Calculated properties

Compound; Space group; System; observed; Theory; Remark; Result
Co3PdNi2; Amm2; -; -; HSE; -; "DOS near E_F (about ±0.2 eV) 0.344 states/eV per atom; spin polarization near E_F -39.74 %; largest on-site spin moment 2.246 Bohr magnetons"
GeHfNi; P4/nmm, no. 129; -; -; GGA-PBEsol; -; DOS near E_F (about ±0.2 eV) 0.454 states/eV per atom
In5S4Si; I4/m, no. 87; -; -; r²SCAN; -; DOS near E_F (about ±0.2 eV) 0.220 states/eV per atom
β-MnNi; -; (001) biaxial strain, ε = +0.5%; -; HSE; -; "DOS near E_F (about ±0.2 eV) 0.124 states/eV per atom; spin polarization near E_F 99.99 %; largest on-site spin moment 3.990 Bohr magnetons"
Au3Cu4Rh; I4/mmm, no. 139; -; -; HSE; -; "DOS near E_F (about ±0.2 eV) 0.265 states/eV per atom; G_VRH 41.62 GPa; modulus of elasticity (Hill average) 114.4 GPa; elastic modulus C11 218.8 GPa; elastic modulus C12 97.61 GPa; elastic modulus C13 143.8 GPa"
CoFe2Pd; P-6m2, no. 187; in the unit cell of Fe2CoNi; -; r²SCAN; -; "DOS near E_F (about ±0.2 eV) 0.780 states/eV per atom; average Fermi velocity 3.274 10⁵ m/s; spin polarization near E_F -68.20 %; largest on-site spin moment 2.732 Bohr magnetons"
AsSe5Zr4; C2/m, no. 12; +2.4% equibiaxial strain in (001), other strain components zero; -; GGA-PBEsol; -; "DOS near E_F (about ±0.2 eV) 0.425 states/eV per atom; E_strained − E_unstrained 13.74 meV/atom; half-trace of the in-plane stress tensor (compression negative) 3.798 GPa"
LuNiPt2; P4/mmm, no. 123; -; -; GGA-PBEsol; -; "DOS near E_F (about ±0.2 eV) 0.771 states/eV per atom; average Fermi velocity 3.070 10⁵ m/s; spin polarization near E_F -32.78 %; G_VRH 87.72 GPa; modulus of elasticity (Hill average) 228.2 GPa; elastic modulus C11 271.4 GPa"
Se2Ti; P63mc, no. 186; (0001) biaxial strain, ε = -3%; -; rev-vdW-DF2; -; "DOS near E_F (about ±0.2 eV) 0.356 states/eV per atom; E_strained − E_unstrained 15.34 meV/atom; half-trace of the in-plane stress tensor (compression negative) -3.984 GPa"
Co3Fe5NiPd; Cm, no. 8; +1.5% strain along [010], no Poisson relaxation; -; GGA-PBEsol; -; "DOS near E_F (about ±0.2 eV) 0.833 states/eV per atom; spin polarization near E_F -63.25 %; largest on-site spin moment 2.793 Bohr magnetons; uniaxial stress (tension positive) 5.027 GPa"
A15 Nb3Si; Pm-3n, no. 223; (111) biaxial strain, ε = +2.4%; -; rSCAN; -; DOS near E_F (about ±0.2 eV) 1.235 states/eV per atom
Ba2NiPdSb2; P-6m2, no. 187; (0001) biaxial strain, ε = -1.2%; -; HISS; doubtful: the cells may be in different spin or electronic states, so their differences needn't come from the stated change; "DOS near E_F (about ±0.2 eV) 0.350 states/eV per atom; spin polarization near E_F -13.92 %; largest on-site spin moment 0.237 Bohr magnetons; E_strained − E_unstrained 4.047 meV/atom; half-trace of the in-plane stress tensor (compression negative) -1.802 GPa"
MgNi2Sc3; P4/mmm, no. 123; -; -; GGA-PBEsol; -; DOS near E_F (about ±0.2 eV) 0.787 states/eV per atom
Ni2PbY; P63/mmc, no. 194; -; -; HSE; -; DOS near E_F (about ±0.2 eV) 0.416 states/eV per atom
TaS2; -; sheet; -; LDA; -; DOS near E_F (about ±0.2 eV) 0.803 states/eV per atom
Al3Mn2Ni; P4/mmm, no. 123; -; -; GGA-PBEsol; -; "DOS near E_F (about ±0.2 eV) 0.498 states/eV per atom; spin polarization near E_F -29.76 %; largest on-site spin moment 2.129 Bohr magnetons; E_MCA (positive: easy axis, negative: easy plane) 0.118 meV/atom; magnetocrystalline anisotropy energy density (positive for an easy axis) 1.533 MJ/m³; orbital contribution to the magnetic moment of the most magnetic element 0.029 Bohr magnetons"
HgInPdPt; Pmmm, no. 47; at a pressure of 16 GPa; -; r²SCAN; -; DOS near E_F (about ±0.2 eV) 0.389 states/eV per atom
AuNiSn; P-62m, no. 189; (11-20) biaxial strain, ε = +0.8%; -; GGA-PBEsol; -; "DOS near E_F (about ±0.2 eV) 0.542 states/eV per atom; E_strained − E_unstrained 0.267 meV/atom; half-trace of the in-plane stress tensor (compression negative) 0.345 GPa"
AuCuIn2Bi4; P3m1; -0.5% biaxial strain in the (0001) plane; -; N12; -; DOS near E_F (about ±0.2 eV) 0.488 states/eV per atom
Ca3Ag2Ga; P4/mmm; -2% biaxial strain in the (100) plane; -; HSE; -; "DOS near E_F (about ±0.2 eV) 0.585 states/eV per atom; half-trace of the in-plane stress tensor (compression negative) -1.230 GPa"
hematite (Fe2O3); -; at a pressure of 5 GPa; Fe2O3 (hematite, R-3c) at ambient pressure: ordered moment 4.9 μB (for Fe, bulk); vdW-DF-cx; doubtful: the result may owe much to the strain of another method's geometry; "DOS near E_F (about ±0.2 eV) 0.834 states/eV per atom; spin polarization near E_F -99.36 %; largest on-site spin moment 0.948 Bohr magnetons"
AuBaGaZn2; I4mm, no. 107; -; -; PBEsol+D3(BJ); -; DOS near E_F (about ±0.2 eV) 0.526 states/eV per atom
Al3CoNi2; P4/mmm, no. 123; in the unit cell of CoNi2Ga3; -; WC; -; DOS near E_F (about ±0.2 eV) 0.463 states/eV per atom
Co2CuIn2; I4/mmm, no. 139; +1.2% [100] uniaxial strain; -; GGA-PBEsol; -; "DOS near E_F (about ±0.2 eV) 0.873 states/eV per atom; spin polarization near E_F -63.23 %; largest on-site spin moment 1.493 Bohr magnetons; E_strained − E_unstrained 0.254 meV/atom; uniaxial stress (tension positive) 0.334 GPa"
C4Nb2TaTi; P2/m, no. 10; sheared by +2.4% between the [100] and [010] axes; -; r²SCAN; -; "DOS near E_F (about ±0.2 eV) 0.325 states/eV per atom; E_strained − E_unstrained 4.127 meV/atom; shear stress τ 5.135 GPa"
Mg5RhCu; P4/mmm; on the lattice of Mg5RhAg; -; r²SCAN; -; "DOS near E_F (about ±0.2 eV) 0.403 states/eV per atom; G_VRH 25.22 GPa; modulus of elasticity (Hill average) 65.00 GPa; elastic modulus C11 91.41 GPa; elastic modulus C12 22.52 GPa; elastic modulus C13 42.02 GPa"
Al2Co3PtRh2; Pmmm, no. 47; -; -; HSE; -; "DOS near E_F (about ±0.2 eV) 0.273 states/eV per atom; spin polarization near E_F -29.46 %; largest on-site spin moment 2.162 Bohr magnetons"
MgSn3; Pm-3m, no. 221; -; -; GGA-PBEsol; -; DOS near E_F (about ±0.2 eV) 0.448 states/eV per atom
BaFeO6Sc2; R-3, no. 148; -; -; LDA; -; "DOS near E_F (about ±0.2 eV) 0.568 states/eV per atom; spin polarization near E_F -100 %; largest on-site spin moment 1.593 Bohr magnetons"
A15 AuV3; -; -; -; GGA-PBEsol; -; DOS near E_F (about ±0.2 eV) 1.756 states/eV per atom
CSi3Sn6; I-4m2, no. 119; at a pressure of 4 GPa; -; GGA-PBEsol; -; DOS near E_F (about ±0.2 eV) 0.192 states/eV per atom
hexagonal close-packed Ni; -; -; Ni (Fm-3m): ordered moment 0.6 μB (for Ni, reduced to saturation at 0 K); LDA; -; "DOS near E_F (about ±0.2 eV) 1.911 states/eV per atom; spin polarization near E_F -82.39 %; largest on-site spin moment 0.643 Bohr magnetons"